Simulation summary

HSE06+D3(BJ) run on ZnSnCdO₃ (P2₁/m, #11) finished: theoretical widest gap near the Fermi level = 1.679 eV, theoretical gap between filled and empty levels = 1.679 eV
MS0 run on Ta₂SrBa₃O₉ (P3̄m1, #164), Se replacing Ta (SeTa), sublattice concentration 1/4 finished: theoretical widest gap near the Fermi level = 2.367 eV, theoretical gap between filled and empty levels = 0.360 eV
revM11 run on CsTe4 (P21/c), neutral Te vacancy (site 2 of 4), 40-atom cell finished: theoretical widest gap near the Fermi level = 5.212 eV, theoretical gap between filled and empty levels = 5.212 eV
HISS run on HgCuF₅ (P1̄, #2) (remark: doubtful) finished: theoretical widest gap near the Fermi level = 2.902 eV
HSE06 run on FeSi-type RuGe, Li replacing Ru (LiRu), 6.25% Li-doped finished: theoretical widest gap near the Fermi level = 0.479 eV, theoretical gap between filled and empty levels = 0.000 eV [expt.: undoped RuGe (B20 cubic, P213): band gap 0.15 eV (ceramic, electrical resistivity)]
r²SCAN run on Bi₄Sc₂Ba₃ (C2/m, #12) finished: theoretical widest gap near the Fermi level = 0.596 eV, theoretical gap between filled and empty levels = 0.596 eV
r²SCAN run on SnS₂ (Fd3̄m, #227), Fe replacing Sn (FeSn), 25% Fe-doped (remark: doubtful: the run may have ended in a false, metastable or unconverged electronic or spin state) finished: theoretical widest gap near the Fermi level = 0.259 eV, theoretical gap between filled and empty levels = 0.000 eV [expt.: undoped SnS2 (P-3m1): band gap 2.28 eV (single crystal, 300 K, indirect, XPS and IPES)]
GW (G0W0 from r2SCAN) run on chalcopyrite AlCuSe₂ finished: theoretical widest gap near the Fermi level = 1.904 eV, theoretical gap between filled and empty levels = 1.904 eV [expt.: band gap 2.67 eV (295 K)]
HSE06 run on Cd₂RaSb₂ (P3̄m1, #164) finished: theoretical widest gap near the Fermi level = 0.459 eV, theoretical gap between filled and empty levels = 0.459 eV
HSE06 run on chalcopyrite ZnGeP₂ (I4̄2d, #122), Co replacing Ge (CoGe), sublattice concentration 1/8 (remark: doubtful) finished: theoretical widest gap near the Fermi level = 0.593 eV [expt.: undoped ZnGeP2 (chalcopyrite, I-42d): band gap 2.2 eV (298 K)]
LDA run on rhombohedral Fe₃B₇O₁₃Cl finished: theoretical widest gap near the Fermi level = 1.106 eV, theoretical gap between filled and empty levels = 0.000 eV
HSE06+D3(BJ) run on Bi2TeO5 (Aem2), V substituting for Te, 1 in 4 (remark: doubtful) finished: theoretical widest gap near the Fermi level = 2.465 eV [expt.: undoped Bi2TeO5 (Aem2): band gap 3.21 eV]
DD-RSH-CAM run on high-pressure clinoenstatite (MgSiO₃) (C2/c, #15), Sb replacing Si (SbSi), 25% Sb-doped (remark: doubtful) finished: theoretical widest gap near the Fermi level = 3.482 eV [expt.: undoped MgSiO3 (enstatite, Pbca): band gap 8.8 eV (300 K, normal-incidence specular reflectance)]
Hartree-Fock run on ScIn7N8 (C2/m), C substituting for N (site 1 of 4), 1 in 16 finished: theoretical widest gap near the Fermi level = 0.459 eV, theoretical gap between filled and empty levels = 0.000 eV
SCAN+rVV10 run on SnPb₃SSe₃ (Amm2, #38), neutral Se vacancy (VSe) (next to 4 Pb and 2 Sn), 32 atoms per supercell finished: theoretical widest gap near the Fermi level = 0.248 eV, theoretical gap between filled and empty levels = 0.248 eV
HSE06 run on MnLiO₄ (Cmcm, #63), Na replacing Li (NaLi), sublattice concentration 1/8 finished: theoretical widest gap near the Fermi level = 2.904 eV, theoretical gap between filled and empty levels = 2.904 eV
r2SCAN+rVV10 run on FrCuO (Cmcm), F substituting for O, 25% F finished: theoretical widest gap near the Fermi level = 0.815 eV, theoretical gap between filled and empty levels = 0.000 eV
r2SCAN+rVV10 run on CoC₆N₆H₈O₂ (C2/m, #12), neutral H vacancy (VH) (site 2 of 3), 46 atoms per supercell finished: theoretical widest gap near the Fermi level = 1.077 eV, theoretical gap between filled and empty levels = 0.142 eV
HSE06 run on ZnMgSe₂ (Cm, #8), neutral Zn vacancy (VZn) (site 1 of 3), 24 atoms per supercell finished: theoretical widest gap near the Fermi level = 1.757 eV, theoretical gap between filled and empty levels = 0.310 eV, net spin moment of the cell = 2 μB, largest spin moment on one atom = 0.369 μB
PBEsol run on Sc4In3AlN8 (Pm), neutral N vacancy (next to 1 Al and 5 Sc), 32-atom cell finished: theoretical widest gap near the Fermi level = 0.434 eV, theoretical gap between filled and empty levels = 0.000 eV
HISS+SOC run on ZnRaPF (P4/nmm, #129) finished: theoretical widest gap near the Fermi level = 1.304 eV, theoretical gap between filled and empty levels = 1.304 eV, shear modulus (Hill average) = 33.46 GPa, Young's modulus (Hill average) = 84.30 GPa, elastic constant C11 = 111.1 GPa, elastic constant C12 = 29.48 GPa
PBEsol run on CsGeBiBr₆ (P312, #149), S replacing Br (SBr), sublattice concentration 1/18 finished: theoretical widest gap near the Fermi level = 1.898 eV, theoretical gap between filled and empty levels = 0.281 eV
HSE06 run on AlGa₃As₄ (R3m, #160), neutral Al vacancy (VAl) (site 1 of 2), 48 atoms per supercell finished: theoretical widest gap near the Fermi level = 0.697 eV, theoretical gap between filled and empty levels = 0.000 eV [expt.: Ga0.75Al0.25As (alloy, F-43m): band gap 1.81 eV (film, 300 K, direct, reflectivity)]
HSE06 run on Bi₃PS₃ (P2₁/m, #11), As replacing S (AsS) (site 2 of 3), sublattice concentration 1/12 finished: theoretical widest gap near the Fermi level = 0.890 eV, theoretical gap between filled and empty levels = 0.000 eV